DFT results

At the GGA-PBE level, IrCoSi2 [P21] shows a volume of 12.3 Å³/atom.
According to rigid-ion Morse (force field), orthorhombic CaTiO3 [Pnma] has a volume of 11.2 Å³/atom. Measurements on it find a volume of 11.17 Å³/atom (298 K, diffraction).
At the LDA level, rock-salt HgTe [Fm-3m] shows a volume of 26.4 Å³/atom. Measurements on HgTe (F-43m) find a volume of 33.85 Å³/atom (diffraction).
At the PET-OMat-S+D3(BJ) (machine-learned potential) level, PbCd5Se5Te [Cm] shows a volume of 30.5 Å³/atom.
According to SevenNet-0 (machine-learned potential), K3CoF6 [Fm-3m] has a volume of 16.8 Å³/atom.
At the MACE-MPA-0 (machine-learned potential) level, ordered Pb3Sn2Se1.5S0.5Te3 [C2] shows a volume of 32.1 Å³/atom.
At the GGA-PBE level, ordered Al0.5Ga0.5Sb [P-4m2] shows a volume of 30.0 Å³/atom.
At the GGA-PBE level, Co4AlSiO8 [F-43m] shows a volume of 9.9 Å³/atom.
According to GGA-PBEsol, Ba2GaVO6 [Fm-3m] has a volume of 12.2 Å³/atom.
At the PBE+D3(BJ) level, ordered SnS1.5Te0.25Se0.25 [Pm] shows a volume of 24.2 Å³/atom.
According to WC, ordered Ta0.5Nb0.5VO5 [Amm2] has a volume of 15.4 Å³/atom.
According to SevenNet-0 (machine-learned potential), NbBi [I41md] has a volume of 24.1 Å³/atom.
According to MACE-MPA-0 (machine-learned potential), PbSnTe2 [C2/m] has a volume of 34.1 Å³/atom.
According to PET-OMat-S (machine-learned potential), Ga4Sb3As [P-43m] has a volume of 28.4 Å³/atom.
At the PET-MAD-S 1.6 (machine-learned potential) level, ordered GeTe0.25S0.75 [Pm-3m] shows a volume of 21.9 Å³/atom.
According to GGA-PBEsol, B20 RuSi has a volume of 12.9 Å³/atom.
At the LDA level, ordered Mg0.375Zn0.125Cd0.5S [Pm] shows a volume of 22.5 Å³/atom.
At the PET-OMAD-S (machine-learned potential) level, MgS2 [R-3m] shows a volume of 20.2 Å³/atom.
According to r²SCAN, ordered Ga0.5Al0.5P [P-4m2] has a volume of 20.4 Å³/atom.
At the MACE-MPA-0+D3(BJ) (machine-learned potential) level, Sb2Te3 [R-3m] shows a volume of 31.5 Å³/atom. When it is measured, the volume is 31.24 Å³/atom (diffraction).
According to MEAM (force field), Mo [Im-3m] has a volume of 15.6 Å³/atom. In experiments on Mo (Im-3m), the volume is 15.59 Å³/atom (diffraction).
At the r2SCAN+rVV10 level, ordered Rb0.5K0.5WO3 [Fm-3m] shows a volume of 12.3 Å³/atom.
At the MEAM (force field) level, FePd3 [Pmmm] shows a volume of 14.3 Å³/atom.
At the r²SCAN level, SnPb3Se4 [Pm-3m] shows a volume of 29.0 Å³/atom.